Simulation summary

formula; space group; system; experimental value; method; remark; result
RbKAlF5; Pmmm; neutral Al vacancy, 32-atom cell; -; GGA-PBEsol; -; "computed widest band gap in the vicinity of the Fermi level 6.720 eV; computed highest occupied to lowest unoccupied eigenvalue gap 0.000 eV"
monoclinic Sn3O4; #14; point defect Si_Sn (3-fold site), 1 of 12 replaced; Sn3O4 (P21/c): band gap = 2.46 eV (powder, nanostructure, UV-vis diffuse reflectance); HSE; -; "computed widest band gap in the vicinity of the Fermi level 1.856 eV; computed highest occupied to lowest unoccupied eigenvalue gap 1.856 eV"
K2TeI4; I4/mmm; neutral I vacancy, 28-atom cell; -; HSE; -; "computed widest band gap in the vicinity of the Fermi level 1.482 eV; computed highest occupied to lowest unoccupied eigenvalue gap 1.482 eV; total magnetic moment per cell 1 μB; largest atomic spin magnetic moment 0.474 μB"
trigonal In2GaN3; #157; -; -; HSE; -; "computed widest band gap in the vicinity of the Fermi level 1.210 eV; computed highest occupied to lowest unoccupied eigenvalue gap 1.210 eV"
beta-B3Si; -; point defect Ni_Si (site 1 of 2), 1 of 8 replaced; undoped B3Si (Imma): band gap = 2.0 eV (diffuse reflectance); HSE; -; "computed widest band gap in the vicinity of the Fermi level 0.986 eV; computed highest occupied to lowest unoccupied eigenvalue gap 0.986 eV; total magnetic moment per cell 2 μB; largest atomic spin magnetic moment 1.067 μB"
GaS2; P-1; Al substituting for Ga, 1 in 12; -; r²SCAN+D3(BJ); -; "computed widest band gap in the vicinity of the Fermi level 1.463 eV; computed highest occupied to lowest unoccupied eigenvalue gap 1.463 eV"
CaIrO3-type MgSiO3; -; point defect Ni_Mg, 1 of 10 replaced; undoped MgSiO3 (enstatite, Pbca): band gap = 8.8 eV (300 K, normal-incidence specular reflectance); GGA-PBEsol; doubtful; computed widest band gap in the vicinity of the Fermi level 2.161 eV
orthorhombic NbBr2I2; #71; point defect Se_I (site 1 of 2), 1 of 16 replaced; -; HSE06+D3; -; "computed widest band gap in the vicinity of the Fermi level 1.397 eV; computed highest occupied to lowest unoccupied eigenvalue gap 1.397 eV; total magnetic moment per cell 1 μB; largest atomic spin magnetic moment 0.406 μB"
triclinic MgCd5S2Te4; #1; -; -; DD-r²SCANH+SOC; -; "computed widest band gap in the vicinity of the Fermi level 1.413 eV; computed highest occupied to lowest unoccupied eigenvalue gap 1.413 eV"
trigonal La3Y2LuO9; #156; point defect Vac_O (q = 0) (next to 6 La), 45-atom supercell; -; HSE; -; "computed widest band gap in the vicinity of the Fermi level 3.392 eV; computed highest occupied to lowest unoccupied eigenvalue gap 1.712 eV"
tetragonal BaCu2O2; #141; point defect Hg_Cu, 1 of 12 replaced; -; HISS; -; "computed widest band gap in the vicinity of the Fermi level 1.345 eV; computed highest occupied to lowest unoccupied eigenvalue gap 1.345 eV; total magnetic moment per cell 1 μB; largest atomic spin magnetic moment 0.210 μB"
Rb2Cu2HfTe4; C222; Se substituting for Te, 1 in 16; -; ωB97X; -; "computed widest band gap in the vicinity of the Fermi level 6.593 eV; computed highest occupied to lowest unoccupied eigenvalue gap 6.593 eV"
monoclinic InGa3P3Sb; #6; point defect Si_In, 1 of 4 replaced; -; r²SCAN; -; "computed widest band gap in the vicinity of the Fermi level 0.334 eV; computed highest occupied to lowest unoccupied eigenvalue gap 0.000 eV"
monoclinic MgCu2SiSSe3; #8; point defect Cl_S, 1 of 4 replaced; -; GGA-PBEsol; doubtful; computed widest band gap in the vicinity of the Fermi level 0.303 eV
orthorhombic NaGaBr4; #62; -; -; PBEsol+D3; -; "computed widest band gap in the vicinity of the Fermi level 3.491 eV; computed highest occupied to lowest unoccupied eigenvalue gap 3.491 eV"
InGa7Te2Se6; P1; -; -; HSE06+D3(BJ); -; "computed widest band gap in the vicinity of the Fermi level 1.016 eV; computed highest occupied to lowest unoccupied eigenvalue gap 1.016 eV"
monoclinic Al6As5Sb; #6; -; -; HSE; -; "computed widest band gap in the vicinity of the Fermi level 1.570 eV; computed highest occupied to lowest unoccupied eigenvalue gap 1.570 eV"
orthorhombic In4NP3; #25; point defect P_In (q = 0) (next to 1 N), 32-atom supercell; -; OFR2; -; "computed widest band gap in the vicinity of the Fermi level 0.215 eV; computed highest occupied to lowest unoccupied eigenvalue gap 0.215 eV"
rhombohedral CaZnSbH; #160; point defect S_Sb, 1 of 8 replaced; -; r²SCAN; -; "computed widest band gap in the vicinity of the Fermi level 0.450 eV; computed highest occupied to lowest unoccupied eigenvalue gap 0.000 eV"
rhombohedral CsRhSe2; #160; point defect Vac_Se (q = 0) (site 1 of 2), 28-atom supercell; -; GGA-PBEsol; -; "computed widest band gap in the vicinity of the Fermi level 0.507 eV; computed highest occupied to lowest unoccupied eigenvalue gap 0.507 eV"
beta-Y2Si2O7; #12; point defect Hf_Y, 1 of 6 replaced; -; rSCAN; -; "computed widest band gap in the vicinity of the Fermi level 4.702 eV; computed highest occupied to lowest unoccupied eigenvalue gap 0.349 eV"
hexagonal InGaO3; -; point defect As_Ga, 1 of 6 replaced; undoped InGaO3 (β-Ga2O3 type, C2/m): band gap = 3.3 eV (approximate); DD-r²SCANH; -; "computed widest band gap in the vicinity of the Fermi level 2.896 eV; computed highest occupied to lowest unoccupied eigenvalue gap 2.896 eV"
trigonal ScInGaN3; #156; point defect Zr_Sc (site 2 of 2), 1 of 6 replaced; -; HSE; -; "computed widest band gap in the vicinity of the Fermi level 1.607 eV; computed highest occupied to lowest unoccupied eigenvalue gap 0.000 eV"
Zn2Si3O8; C2/m; neutral O vacancy (next to 1 Si), 39-atom cell; -; DD-r²SCANH; -; "computed widest band gap in the vicinity of the Fermi level 5.643 eV; computed highest occupied to lowest unoccupied eigenvalue gap 5.643 eV"
Sn2InSbSe5; P21; Bi substituting for Sn (2-fold site), 1 in 8; -; r²SCAN-L; -; "computed widest band gap in the vicinity of the Fermi level 0.681 eV; computed highest occupied to lowest unoccupied eigenvalue gap 0.000 eV"
orthorhombic K2NaAlP2; #72; point defect Sr_K, 1 of 8 replaced; -; DD-r²SCANH; doubtful: the moment doesn't fit the electron count, so bands are partly filled on this k-mesh; "computed widest band gap in the vicinity of the Fermi level 2.161 eV; computed highest occupied to lowest unoccupied eigenvalue gap 0.000 eV; total magnetic moment per cell 0.750 μB; largest atomic spin magnetic moment 0.076 μB"
trigonal Hf3ZrS6Se2; #156; -; -; HISS; -; "computed widest band gap in the vicinity of the Fermi level 1.558 eV; computed highest occupied to lowest unoccupied eigenvalue gap 1.558 eV"
trigonal SrPtTeO6; #149; point defect Xe_i (q = 0), 27-atom supercell; -; HISS; -; "computed widest band gap in the vicinity of the Fermi level 4.082 eV; computed highest occupied to lowest unoccupied eigenvalue gap 4.082 eV"
tetragonal Ra2ScCuO4; #123; point defect Sn_Sc, 1 of 4 replaced; -; HSE; -; "computed widest band gap in the vicinity of the Fermi level 3.610 eV; computed highest occupied to lowest unoccupied eigenvalue gap 0.000 eV"
monoclinic Ba2ZnBi2; #15; point defect Hg_Zn, 1 of 6 replaced; -; HSE; -; "computed widest band gap in the vicinity of the Fermi level 0.447 eV; computed highest occupied to lowest unoccupied eigenvalue gap 0.447 eV"
monoclinic Ga8P2As3Sb3; #6; point defect Vac_Ga (q = 0) (site 4 of 8), 32-atom supercell; -; r²SCAN; -; "computed widest band gap in the vicinity of the Fermi level 0.266 eV; computed highest occupied to lowest unoccupied eigenvalue gap 0.000 eV"
ilmenite-type ZnTiO3; -; point defect Ru_Zn, 1 of 8 replaced; undoped ZnTiO3 (R-3): band gap = 3.1 eV; DD-r²SCANH; -; "computed widest band gap in the vicinity of the Fermi level 2.891 eV; computed highest occupied to lowest unoccupied eigenvalue gap 2.891 eV"